r²SCAN gives Li2GeO3 in C2 a theoretical lowest direct bandgap of 4.04 eV. Experiment gives Li2GeO3 (Cmc21) an optical gap of 6.0 eV.
HSE06 gives BaHg(CO3)2 in R-3 a theoretical lowest direct bandgap of 4.39 eV.
HSE06 gives SrBeSi2N4 in P-62c a theoretical lowest direct bandgap of 4.21 eV.
r²SCAN gives Cu2O5S in Fddd, no. 70 a theoretical lowest direct bandgap of 1.37 eV.
HSE06 predicts that HfLu2SrO6 in P2_1, no. 4 has a theoretical lowest direct bandgap of 5.50 eV.
r²SCAN gives SbSI in I4_1md, no. 109 a theoretical lowest direct bandgap of 2.20 eV. Experiment gives SbSI (phase not stated) a smallest direct gap of 2.03 eV (thermoabsorption).
r2SCAN+U predicts that MoCrLaO6 in C2/c, no. 15 has a theoretical lowest direct bandgap of 1.57 eV.
r2SCAN+rVV10 gives LuCl3 in P63/mmc a theoretical lowest direct bandgap of 3.82 eV.
r2SCAN+rVV10 predicts that K2SnBr6 in P21/c has a theoretical lowest direct bandgap of 2.14 eV.
PBE predicts that Tm2BaO4 in Fd-3m, no. 227 (remark: 4f levels left out) has a theoretical lowest direct bandgap of 3.59 eV.
r2SCAN+rVV10 gives TaKCl6 in C2/m, no. 12 a theoretical lowest direct bandgap of 3.09 eV.
HSE06 gives PdCu2F6 in P2_1/c, no. 14 a theoretical lowest direct bandgap of 3.36 eV.
r2SCAN+U predicts that FeLuF6 in Fm-3m, no. 225 has a theoretical lowest direct bandgap of 3.83 eV.
HSE06 gives gamma-Mg2GeO4 a theoretical lowest direct bandgap of 5.19 eV. When Mg2GeO4 (spinel, Fd-3m) is measured, the optical gap is 5.1 eV (film, spectroscopic ellipsometry).
HSE06 gives ThCu2K2S4 in C2/m, no. 12 a theoretical lowest direct bandgap of 1.90 eV. When it is measured, the optical gap is 2.17 eV (at an unstated temperature, by optical spectroscopy).
HSE06 predicts that Mn5Se2S3 in R3m, no. 160 has a theoretical lowest direct bandgap of 3.14 eV.